First-principles data

compound & space group & case & functional & result & expt. \\
\hline
Mg2SnCdSe4 & P4/mmm & In substituting for Cd, 1 in 4 & PET-OMat-S (machine-learned potential) & energy of substitution 0.22 eV & - \\
ZrSiS & P4/nmm & (100) facet, film thickness 16.0 Å & TPSS & calculated bandgap energy 0.00 eV & bulk ZrSiS (tetragonal layered, P4/nmm): band gap = 0 eV (metallic, no gap) \\
Ag12Sn3Sb & Pmm2 & neutral Sn-on-Ag antisite (site 5 of 8), 32-atom cell & r²SCAN & mean outward NN displacement Δr around the defect 0.066 angstrom; maximum host-atom displacement Δr_max 0.115 angstrom & - \\
Ta3MoCo2 & Fmm2 & (110) surface, 8.5 Å film & GGA-PBEsol & surface formation energy 3.14 J m-2 & - \\